Calculated properties

When magnesium oxide (ε_biax = -0.8% in the (001) plane) is calculated with rigid-ion Morse (force field), the volume is 9.4 Å³/atom. As measured, unstrained MgO (Fm-3m) has a volume of 9.35 Å³/atom (300 K, diffraction).
We ran r2SCAN+rVV10 on InCuF2Cl2 (P4mm) and found that its formation energy is -1.54 eV/atom.
When cubic CsGeI3 (Pm-3m) is calculated with GW (G0W0 from LDA), the computed band gap is 1.07 eV. In the lab, CsGeI3 (phase not stated) shows a band gap of 1.63 eV (direct).
When ilmenite-type cadmium metastannate (ε_biax = -1.5% in the (0001) plane) is calculated with MACE-MPA-0 (machine-learned potential), the volume is 13.3 Å³/atom.
We ran PBEsol on orthorhombic LiAuS₂ (Pnnm, No. 58) (remark: doubtful) and found that its mean distance from the Au site to its 4 nearest neighbours is 2.382 Å.
When zincblende SiGe (F4̄3m, No. 216) ((001) in-plane biaxial strain of +1%, no out-of-plane cell relaxation) is calculated with PBE0, the computed band gap is 1.67 eV. Measurements on Si0.5Ge0.5 (alloy, amorphous) find an optical gap of 1.43 eV (film, hydrogenated a-Si,Ge:H, about 50 at.% Ge, magnetron sputtered, Tauc plot).
When Al2TaNbO8 (Cm) is calculated with MACE-MPA-0 (machine-learned potential), the volume is 12.2 Å³/atom.
We ran GLLB-SC on SrFCl (P4/nmm) (on the lattice of BaFCl) (remark: doubtful) and found that its hole mass (harmonic mean over directions) is 2.925 m_e.
When trigonal MgCuO₂ (P3m1, No. 156) (P3m1 configuration, 38% heteroatomic pairs) is calculated with MACE-MPA-0 (machine-learned potential), the energy relative to the P3m1 order with 25% unlike pairs is -34.06 meV/atom.
When trigonal In₃GaTe₂S₂ (P3m1, No. 156) (ε_biax = +0.75% in the (0001) plane) is calculated with PET-MAD-S 1.6+D3(BJ) (machine-learned potential), the energy relative to the unstrained cell is 0.843 meV/atom and the mean in-plane stress, positive in tension is 0.607 GPa.
When W3MoSe4Te4 (Pm) (+1.2% uniaxial strain along [100]) is calculated with LDA, the hole mass (harmonic mean over directions) is 1.175 m_e.
When HfTiO4 (Cm) (+2% biaxial strain in the (010) plane) is calculated with PW91, the computed band gap is 3.05 eV. Experimentally, HfTiO4 (orthorhombic, Pbcn) has an optical gap of 3.42 eV (film, as deposited, indirect allowed transition, XPS Hf:Ti 0.48:0.52, optical absorption).
We ran rev-vdW-DF2 on tetragonal CuSn₃O₄ (P4mm, No. 99) and found that its volume is 16.7 Å³/atom.
We ran HSE06@PBE on rhombohedral Rb₂TeCl₃Br₃ (R3m, No. 160) (+1.5% uniaxial strain parallel to [112̄0]) and found that its computed smallest direct gap is 3.169 eV.
When ZrVC2 (P4/mmm) (+1.5% biaxial strain in the (001) plane) is calculated with PBEsol, the strain normal to the (001) plane is -0.586 %.
We ran vdW-DF-cx on cubic LiSnBi (F4̄3m, No. 216) (remark: without LO-TO splitting) and found that its highest zone-center phonon frequency is 179 cm-1.
We ran PET-OMat-S (machine-learned potential) on rhombohedral CrNiTe₂ (R3m, No. 160) and found that its formation energy is 0.06 eV/atom.
We ran rigid-ion Morse (force field) on trigonal titanium dioxide (P3₁21, No. 152) and found that its elastic constant C44 is 11.75 GPa, its Poisson's ratio (Hill average) is 0.398, its longitudinal speed of sound in a polycrystal is 6.765 km/s, its transverse speed of sound in a polycrystal is 2.782 km/s and its elastic Debye temperature is 350.1 K. When TiO2 (P42/mnm) is measured, the Poisson's ratio is 0.28 (296 K, purity 99.6%, sample density 4.01 g/cm3). When TiO2 (phase not stated) is measured, the longitudinal speed of sound is 9.15 km/s (298 K). When TiO2 (rutile, P42/mnm) is measured, the transverse speed of sound is 5.14 km/s (polycrystal, Hill average from single-crystal data) and the Debye temperature is 760 K.
When CuGe2HfO5 (P3m1) is calculated with PBE, the net magnetic moment is 0.00 μB/atom.
When pretulite (scandium phosphate) (-1.5% uniaxial strain parallel to [110]) is calculated with HSE06, the computed smallest direct gap is 7.155 eV.
We ran SevenNet-l3i5 (machine-learned potential) on tetragonal RbLaZr₂O₆ (P4/mmm, No. 123) and found that its volume is 14.7 Å³/atom.
When Al2PAs (R3m) (+1.5% biaxial strain in the (11-20) plane) is calculated with PBEsol, the computed band gap is 1.14 eV.
When GeSi3 (P3m1) (+1.6% uniaxial strain along [0001]) is calculated with PBE, the lowest optical phonon at the zone centre (negative if imaginary) is 91.49 cm⁻¹.
We ran LAK on 3C-SiC (F-43m) (at 5 GPa) and found that its computed band gap is 2.17 eV. As measured, SiC (3C, F-43m) at ambient pressure has a band gap of 2.3 eV (indirect).